DFT results

When Ir7Ni3 (space group C2/m) (+1.5% biaxial strain in the (001) plane) is calculated with r²SCAN, the theoretical electronic band gap is 0.0 eV.
When MgSbSe₃ (space group #148) is calculated with DD-r²SCANH, the theoretical electronic band gap is 1.8 eV.
When cadmium sulphide (space group #156) is calculated with r²SCAN, the theoretical electronic band gap is 1.4 eV. When CdS (P63mc) is measured, the band gap is 2.58 eV (at 1.3 K).
We ran HSE06 on NaO₃I (space group #160) and found that its theoretical electronic band gap is 3.3 eV.
When tetragonal rutile vanadium dioxide is calculated with PBEsol+U (remark: doubtful: the run may have ended in a false, metastable or unconverged electronic or spin state), the theoretical electronic band gap is 0.0 eV. In experiments on VO2 (P21/c), the band gap is 0.6 eV (298 K).
We ran HSE06 on In4AlN4As (space group R3m) (+2.4% uniaxial strain along [0001], other dimensions held) and found that its theoretical electronic band gap is 0.0 eV.
When zinc-blende beryllium selenide (space group #216) is calculated with r²SCAN, the theoretical electronic band gap is 3.1 eV. When it is measured, the band gap is 4.2 eV.
We ran HSE06 on chalcopyrite ZnGeAs2 (space group I-42d) (+2.4% uniaxial strain along [100], other dimensions held) and found that its theoretical electronic band gap is 0.8 eV. In experiments on unstrained ZnGeAs2 (chalcopyrite, I-42d), the band gap is 1.16 eV.
When AuIn2 (space group Fm-3m) (+3% biaxial strain in the (110) plane, other dimensions held) is calculated with r²SCAN, the theoretical electronic band gap is 0.0 eV. In experiments on unstrained AuIn2 (Fm-3m), the band gap is 0 eV (a metal, no gap).
We ran HSE06 on Ba₂La₂Cu₂Se₃S₃ (space group #6) (+1.5% biaxial strain in the (001) plane) and found that its theoretical electronic band gap is 1.8 eV.
We ran HSEsol on WMoIr₂Ru₄ (space group #38) (on the lattice of WMoIr2Co4) and found that its theoretical electronic band gap is 0.0 eV.
When Ga₄B₃As₇ (space group #146) is calculated with DD-r²SCANH, the theoretical electronic band gap is 1.8 eV.